Mo$_{2}$PtRh (space group #65) by GGA-PBEsol -> density of states within about 0.2 eV of the Fermi level 0.738 states/eV per atom, mean Fermi velocity 4.619 10⁵ m/s, shear modulus (Hill average) 167.6 GPa, Young's modulus (Hill average) 424.3 GPa, Drude plasma energy (mean over directions) 6.672 eV, resistivity times mean free path, ρλ (mean over directions) 7.232 10⁻¹⁶ Ω m²
ReNiB$_{2}$ (space group #38) by HSEsol -> density of states within about 0.2 eV of the Fermi level 0.203 states/eV per atom, mean Fermi velocity 5.451 10⁵ m/s, shear modulus (Hill average) 149.5 GPa, Young's modulus (Hill average) 392.9 GPa, Poisson's ratio (Hill average) 0.315, longitudinal speed of sound in a polycrystal 6.639 km/s
CoPtW$_{2}$P$_{4}$ (space group #164), in the unit cell of CoNiW$_{2}$P$_{4}$ by GGA-PBEsol -> resistivity at 300 K 32.6 μΩ cm
NbRu (space group #65) by PET-OMAD-S (machine-learned potential) -> volume 15.4 Å³/atom [measured: NbRu (P4/mmm): volume = 15.21 Å³/atom (diffraction)]
MgIr$_{2}$In (space group #123) by GGA-PBEsol -> elastic Debye temperature 334.8 K
ZnMoS$_{4}$ (space group #13) by SCAN+rVV10 (remark: doubtful: the cell isn't fully relaxed) -> volume 20.4 Å³/atom
LuInV$_{2}$O$_{8}$ (space group #119) by AM05 -> volume 12.5 Å³/atom
WNi$_{2}$ (space group #71) by GGA-PBEsol -> transverse speed of sound in a polycrystal 2.882 km/s, elastic Debye temperature 419.6 K
Mo$_{2}$Co$_{2}$PtNi (space group #123), in the unit cell of Fe$_{2}$Co$_{2}$PtNi by LDA -> density of states within about 0.2 eV of the Fermi level 1.037 states/eV per atom
Ga$_{6}$P$_{2}$As$_{3}$Sb (space group #115), biaxially strained by +3% in the (001) plane, cell otherwise fixed by SevenNet-0 (machine-learned potential) -> energy relative to the unstrained cell 16.40 meV/atom, mean in-plane stress, positive in tension 3.468 GPa
Ba$_{4}$CuZn (space group #123) by GGA-PBEsol -> bulk modulus 17 GPa
HfFeIrGa (space group F-43m) by HSE -> calculated smallest direct gap 1.117 eV, shear modulus (Hill average) 127.8 GPa, Young's modulus (Hill average) 320.2 GPa, elastic constant C11 353.6 GPa, elastic constant C12 147.2 GPa, elastic constant C44 147.4 GPa
TaNO (space group I41md), +1.5% biaxial strain in the (001) plane, other dimensions held by r²SCAN (remark: doubtful: two programs disagree under PBEsol) -> birefringence (extraordinary less ordinary index) -0.054
ordered GaP$_{0.8}$Sb$_{0.2}$ (space group #44) by PET-MAD-S 1.6 (machine-learned potential) (remark: without LO-TO splitting) -> highest zone-center phonon 375 cm-1
Ca2MnO3 (space group P-3m1) by r2SCAN+rVV10 -> volume 12.6 Å³/atom
ZrHfNbN$_{3}$ (space group #156), under biaxial strain of -1.5% in the (0001) plane by r²SCAN (remark: without LO-TO splitting) -> highest zone-center phonon 547 cm-1
WNbSi2 (space group P4mm) by r²SCAN -> resistivity times mean free path, ρλ (in the basal plane) 12.70 10⁻¹⁶ Ω m², resistivity times mean free path, ρλ (along c) 44.78 10⁻¹⁶ Ω m²
In$_{3}$Al$_{2}$N$_{2}$As$_{3}$ (space group #160), in the unit cell of In$_{3}$Al$_{2}$N$_{2}$P$_{3}$ by GGA-PBEsol -> density of states within about 0.2 eV of the Fermi level 0.070 states/eV per atom
Cs2AuCdI (space group P4/nmm) by GGA-PBEsol -> volume 44.9 Å³/atom
ordered Hg$_{0.25}$Cd$_{0.75}$S$_{0.25}$Se$_{0.75}$ (space group #8) by r²SCAN -> volume 28.1 Å³/atom
CoNiP (space group #129) by HSE -> elastic constant C33 464.3 GPa, elastic constant C44 65.94 GPa, Poisson's ratio (Hill average) 0.324, longitudinal speed of sound in a polycrystal 6.693 km/s, transverse speed of sound in a polycrystal 3.414 km/s, elastic Debye temperature 515.6 K
AgGaS$_{2}$ (space group #12) by r2SCAN+D3(BJ)-ATM -> mean electronic relative permittivity 7.360, long-wavelength refractive index (mean over directions) 2.713 [measured: AgGaS2 (I-42d): electronic permittivity = 5.7 (optical reflectivity); AgGaS2 (chalcopyrite, I-42d): refractive index = 2.4]
Cu$_{2}$GeS$_{3}$ (space group #44), uniaxial ε_[010] = -2.25%, ε$_{⊥}$ = 0 by r²SCAN -> lowest optical phonon at the zone centre (negative if imaginary) 67.10 cm⁻¹
Mg$_{2}$NiAg (space group #123) by SevenNet-0 (machine-learned potential) -> volume 16.4 Å³/atom
Ba$_{2}$BiTaO$_{6}$ (space group #12) by r²SCAN -> lowest optical phonon at the zone centre (negative if imaginary) 57.09 cm⁻¹, mean electronic relative permittivity 5.138, long-wavelength refractive index (mean over directions) 2.267
BeAg₂TiS₄ (space group I4̄2m, tetragonal), -3% uniaxial strain along [100] by HSE -> volume 20.2 Å³/atom
Bi$_{2}$Ge$_{2}$O$_{7}$ (space group #12) by HSE -> formation energy -1.46 eV/atom
ordered Mg$_{0.25}$Cd$_{0.5}$Hg$_{0.25}$Te (space group #111), at 4 GPa by SG4 (remark: without LO-TO splitting) -> highest zone-center phonon 286 cm-1
KTlS (space group #156) by PBEsol on HSE06 bands + spin-orbit coupling -> electron mobility at 300 K (mean over directions) 95.12 cm²/(V s), electron mobility at 300 K (in the basal plane) 95.13 cm²/(V s), electron mobility at 300 K (along c) 95.08 cm²/(V s)
ZrPbO$_{4}$ (space group #65) by RS-DDH -> calculated band gap 2.49 eV
CoZnSb (space group F-43m) by r²SCAN -> lattice constant a 5.845 Å, density 8.184 g/cm³, mean distance to the nearest neighbour 2.531 Å
LaInOSe$_{2}$ (space group #39) by r²SCAN -> volume 23.2 Å³/atom